PET-OMat-S (machine-learned potential) gives a neutral Si vacancy (site 1 of 3) in Zr2RhPt3Si4 [P-4m2] (40-atom cell, from the pure elements) a defect formation energy of 1.36 eV.
LDA predicts that tetragonal Y₅InAl₄ [P4/mmm, no. 123] (remark: doubtful: it includes the strain energy of another functional's geometry) has an enthalpy of formation of -0.48 eV per atom.
r²SCAN gives tetragonal calcium molybdate [I4₁/amd, no. 141] a volume per atom of 14.9 A^3/atom. Experiment gives CaMoO4 (I41/a) a volume of 12.98 Å³/atom (diffraction).
HSE06 gives the (112̄0) surface of rhombohedral BaLaTe₂ [R3̄m, no. 166] (film thickness 9.3 Å) a theoretical bandgap energy of 0.00 eV.